AgCl3Mg in P-31m, no. 162
functional: GGA-PBEsol
remark: without LO-TO splitting
highest zone-center phonon frequency: 301 cm⁻¹

γ-NOTa, -2.4% (100) biaxial strain
functional: GGA-PBEsol
remark: without LO-TO splitting
highest zone-center phonon frequency: 958 cm⁻¹
experiment: unstrained NOTa (P21/c): highest zone-centre phonon = 835 cm⁻¹ (powder, Raman at ambient conditions)

K2CuIrH6 in P-3m1, +1% biaxial strain in the (0001) plane, other dimensions held
functional: MACE-MPA-0+D3(BJ) (machine-learned potential)
remark: without LO-TO splitting
highest zone-center phonon frequency: 1896 cm⁻¹

Co2MnSn in Fm-3m, no. 225, -3% axial strain in the [110] direction
functional: r²SCAN
remark: without LO-TO splitting
highest zone-center phonon frequency: 268 cm⁻¹

BaSrCa2Ge2 in Pmn21
functional: GGA-PBEsol
remark: without LO-TO splitting
highest zone-center phonon frequency: 190 cm⁻¹

CNV4 in P-3m1, no. 164
functional: BEEF-vdW
remark: without LO-TO splitting
highest zone-center phonon frequency: 681 cm⁻¹

Al4Rh5W in P4/mmm, no. 123
functional: SevenNet-l3i5 (machine-learned potential)
remark: without LO-TO splitting
highest zone-center phonon frequency: 370 cm⁻¹

CrGeSTe in R-3m, no. 166
functional: GGA-PBEsol
remark: without LO-TO splitting
highest zone-center phonon frequency: 217 cm⁻¹